Simulation summary

According to HSE06 hybrid DFT, the (11-20) surface of In4P3Sb (space group R3m) (8.5 Å film) has a computed band gap of 1.66 eV. At the r²SCAN+SOC level, Bi2CdK4(11-20) surface (space group R-3m, no. 166) (12.2 Å slab) (remark: doubtful: it includes the strain energy of another functional's geometry) shows a surface energy of 0.24 J/m². At the EAM (force field) level, CuNi2(001) surface (space group I41/amd, no. 141) (5.2 Å slab) shows a surface energy of 2.85 J/m². At the r2SCAN meta-GGA level, Tl2Te3 (dithallium tritelluride) (space group C2/c, no. 15) shows a shortest distance between two atoms of 2.830 Å. At the MACE-MPA-0 (machine-learned potential) level, A-type Lu2O3 (space group P-3m1) shows a shear modulus (Hill average) of 55.11 GPa, a Young's modulus (Hill average) of 148.8 GPa, an elastic constant C11 of 283.3 GPa, an elastic constant C12 of 157.5 GPa, an elastic constant C13 of 107.5 GPa and an elastic constant C33 of 210.4 GPa. Experiment gives Lu2O3 (Ia-3) a Young's modulus of 204 GPa (powder, sonic resonance). Experiment gives Lu2O3 (Mn2O3 type, Ia-3) a shear modulus of 69.31 GPa (polycrystal, 293 K, 96% dense, resonance). At the r²SCAN+D3(BJ)-ATM level, PdRa2O3 (space group Immm, no. 71) shows a volume of 18.7 Å³ per atom. At the BEEF-vdW level, a (100) film of CdPd2Ce2 (around 12 angstroms thick, outermost cerium swapped out for lanthanum) shows a density of states within about 0.2 eV of the Fermi level of 1.949 states/eV per atom, a spin polarisation near the Fermi level of 51.72 % and a largest spin moment on one atom of 0.755 μB. According to r2SCAN meta-GGA, W incorporated on the Sc sublattice in ScSi2 (scandium disilicide) (space group C2/c, no. 15) (1 in every 16 substituted) has a density of states within about 0.4 eV of the Fermi level of 0.340 states/eV per atom. At the TM level, Zr incorporated on the Pd sublattice in AlPd (space group P213, no. 198) (1 in every 16 substituted) (remark: doubtful: it includes the strain energy of another functional's geometry) shows a substitution energy of 2.33 eV. According to r2SCAN meta-GGA, O incorporated on the N sublattice (site 1 of 2) in CuBaN (space group P-1, no. 2) (1 in every 12 substituted) has a lattice constant a of 5.550 Å, a lattice constant b of 7.705 Å, a lattice constant c of 9.517 Å, a mean distance from the doped site to its 2 nearest neighbours of 1.873 Å and a change in volume per atom of -0.441 %. According to HSE06 hybrid DFT, Zr3GeO (space group Cmcm) has a density of states within about 0.2 eV of the Fermi level of 0.283 states/eV per atom. According to WC, Hf3N (space group P6322, no. 182) has a computed band gap of 0.00 eV. At the MACE-MPA-0+D3(BJ) (machine-learned potential) level, AlCoVTi (space group F-43m, no. 216) shows a longitudinal speed of sound in a polycrystal of 7.022 km/s, a transverse speed of sound in a polycrystal of 3.676 km/s and an elastic Debye temperature of 523.3 K. According to r2SCAN meta-GGA, Al2WV3C2 (space group P3m1, no. 156) has an energy of formation of -0.49 eV per atom. According to HSE06 hybrid DFT, Ca incorporated on the Cr sublattice in L12 Pt3Cr (space group Pm-3m, no. 221) (1 in every 8 substituted) (remark: doubtful) has a net spin moment of the cell of 22.92 μB. At the SOGGA11 level, S incorporated on the Se sublattice (site 1 of 2) in Y4AsSe3 (space group I4/mmm, no. 139) (1 in every 12 substituted) (remark: doubtful: it includes the strain energy of another functional's geometry) shows a substitution energy of -0.14 eV. At the DFT (PBEsol) level, Na incorporated on the Fe sublattice in linzhiite (iron disilicide) (doped with 25% sodium) shows a density of states within about 0.4 eV of the Fermi level of 0.424 states/eV per atom, a spin polarisation near the Fermi level of 16.94 %, a net spin moment of the cell of 1.551 μB and a largest spin moment on one atom of 0.710 μB. At the DFT (PBEsol) level, Ta incorporated on the W sublattice in a sheet of WAg2Se4 (1 in every 4 substituted) shows a work function of 5.50 eV. At the DFT (PBEsol) level, a neutral O interstitial in Pb2FeNbO6 (space group Amm2) (30-atom cell, from the pure elements) (remark: not the ground state) shows a defect formation energy of 0.82 eV. At the r2SCAN meta-GGA level, Sn incorporated on the Sb sublattice in ScNa2SbTe4 (space group P2/m, no. 10) (1 in every 4 substituted) shows a substitution energy of -0.05 eV. At the HSE06 hybrid DFT level, RhPd4Pt4 (space group Cm) shows a computed band gap of 0.00 eV. At the r2SCAN meta-GGA level, the neutral In self-interstitial in ordered In0.75Al0.25P0.5As0.5 (space group C2, no. 5) (relative to the pure elements, supercell of 32 atoms) (remark: doubtful) shows a defect formation energy of 3.97 eV. At the r²SCAN+rVV10 level, Ag substituting for Ca in CaLu2O4 (space group Cmcm) (1 in 4) shows a net spin moment of the cell of 1 μB and a largest spin moment on one atom of 0.355 μB. At the HSE06 hybrid DFT level, TlNa4I5(010) surface (space group Immm, no. 71) (13.2 Å slab) shows an ionization potential of 6.10 eV.